Simulation summary

Compound & Symmetry & System & Theory & Remark & Result & expt. \\
\hline
La2TbAl6 & P6/mmm & - & r2SCAN & - & volume per atom 23.3 Å3/atom & - \\
Li2ZnO2 & P-4m2 & - & r2SCAN & - & volume per atom 9.4 Å3/atom & - \\
Y2HgSe4 & P-3m1 & - & r2SCAN+rVV10 & - & net magnetic moment μ 0.00 Bohr magnetons per atom & - \\
Mg2PtCd & Fm-3m & - & r2SCAN & - & enthalpy of formation -0.53 eV atom⁻¹ & - \\
C in Si(001) exposed to Bi at Δμ_Bi = −0.89 eV & - & - & r2SCAN & - & surface formation energy 1.40 J m-2; average surface stress 0.0767 N/m; distance to the nearest phase transition 0.095 eV; energy change on segregation -0.395 eV & - \\
Ba2CuScO4 & P4/mmm & - & the study of doping limits (r2SCAN, against HSE06's band edges) & - & p-type doping limit relative to the valence band maximum 0.48 eV; n-type doping limit (E_CBM − EF) 0.70 eV & - \\
LuRu2 & Fd-3m & - & r2SCAN & - & volume per atom 17.0 Å3/atom & - \\
HfO2: monoclinic HfO2 with 1 N, 1 Si and 1 H added, and 1 O removed, in charge state +2, structure e8befc & - & - & our DFT code (PBEsol) & - & energy difference ΔE with respect to the starting configuration -1.56 eV & - \\
AgCd3Te4 & P-43m & (110) surface & PBE & - & E_surf 0.22 J m-2 & - \\
YNiSi & Pnma & - & PBE & - & net magnetic moment μ 0.00 Bohr magnetons per atom & - \\
Ba4BeZnP4(100) surface & I222 & - & r2SCAN+rVV10 & - & ionization energy (IE) calculated with a semilocal XC functional 2.57 eV; electron affinity at the semilocal level 1.78 eV & - \\
NiZnSb2 & P-3m1 & - & r2SCAN & - & enthalpy of formation -0.13 eV atom⁻¹ & - \\
Sr2GdAlO5 & Fmmm & - & r2SCAN & - & computed bandgap 3.81 eV & - \\
Mg2Au & Pnma & (103) surface & r2SCAN & - & E_surf 0.96 J m-2 & - \\
rock-salt ZrN & Fm-3m & (100) surface & r2SCAN+rVV10 & - & E_surf 1.87 J m-2 & - \\
3R-CuInO2 & - & - & r2SCAN & - & volume per atom 13.7 Å3/atom & volume = 13.60 Å³/atom (diffraction) \\
H2N-Si(NH)-Si-H dimer configuration & - & - & VASP (PBE, initial state) & - & Si 2p CLS (right atom) -0.03 eV & - \\
Th(HPO3)2 & P-3m1 & - & r2SCAN+rVV10 & - & enthalpy of formation -2.43 eV atom⁻¹ & - \\
ordered GaSb0.5P0.5 & I-42d & gap: HSE06, wavelength: 589, thickness: 500 & r2SCAN+rVV10 with independent particles and HSE06's gap & - & variation of the optical absorption onset with polarisation 0.10 eV; optical absorption coefficient α at 589 nm 2.64 per μm; theoretical maximum solar cell efficiency for a film 500 nm thick 22.6 %; ion-clamped dielectric constant within the independent-particle approximation (IPA) 11.29 & - \\
Y3PtTeI2 & R3m & wavelength: 633, thickness: 10 & r2SCAN, from the optical spectrum & - & free-carrier plasma energy 1.87 eV & - \\
TiBH & R-3m & - & r2SCAN & - & volume per atom 7.8 Å3/atom & - \\
4H-SiC, doped with 10^18.9 cm⁻³ Al, grown at 1700 °C with anion share 0.5 and 10^−1 bar of hydrogen, annealed at 1200 °C & - & - & VASP (PBEsol with hybrid band edges) & hydrogen from H2 or its compound with the anion, whichever gives it the lower chemical potential & log10 of the hole concentration in cm⁻³ 16.53; acceptor level EA 0.354 eV; log10 of the number of compensating elementary charges per cm³ 15.77; solid solubility as log10(atoms/cm³) 19.53; dopant supersaturation -0.433 eV & - \\
TmCuAs2(114) surface & I4/mmm & - & PET-MAD, on structures that it relaxed and DFT didn't & on (114), nearest to As and Cu & MLIP energy of adjacent coadsorbed H2 fragments (MLIP-relaxed structures) -0.50 eV & - \\
Hf3Nb2B6 & Cmmm & - & r2SCAN & - & enthalpy of formation -0.89 eV atom⁻¹ & - \\
HoPdGe(010) surface & Imm2 & - & r2SCAN & - & E_surf 1.53 J m-2 & - \\
WMnB & Pnma & (103) surface & r2SCAN & - & E_surf 3.31 J m-2 & - \\
CBr3(CN) & - & - & our DFT code (PBE-D3) & - & lattice energy 61.6 kJ mol⁻¹; molar volume 89.5 cm³/mol & - \\
LiSiBO4 & C2221 & - & DD-r2SCANH & - & computed bandgap 10.82 eV & - \\
Li-doped (10^17.3 cm⁻³) CuI alloyed with 20% CuBr and grown at 350 °C with an anion share of 0.8 & - & - & VASP (PBEsol with hybrid band edges) & - & log10 of the hole concentration in cm⁻³ 18.92; log10 of the number of compensating elementary charges per cm³ 18.42 & - \\
MgGaIO6 & P312 & - & r2SCAN+rVV10 & - & density 5.40 g/cm^3; cohesive energy per atom 4.09 eV atom⁻¹ & - \\
Pd3PbH & Pm-3m & - & r2SCAN+rVV10 & - & net magnetic moment μ 0.00 Bohr magnetons per atom & - \\
CsSbO3 & R-3 & - & rev-vdW-DF2 & - & volume per atom 19.0 Å3/atom & - \\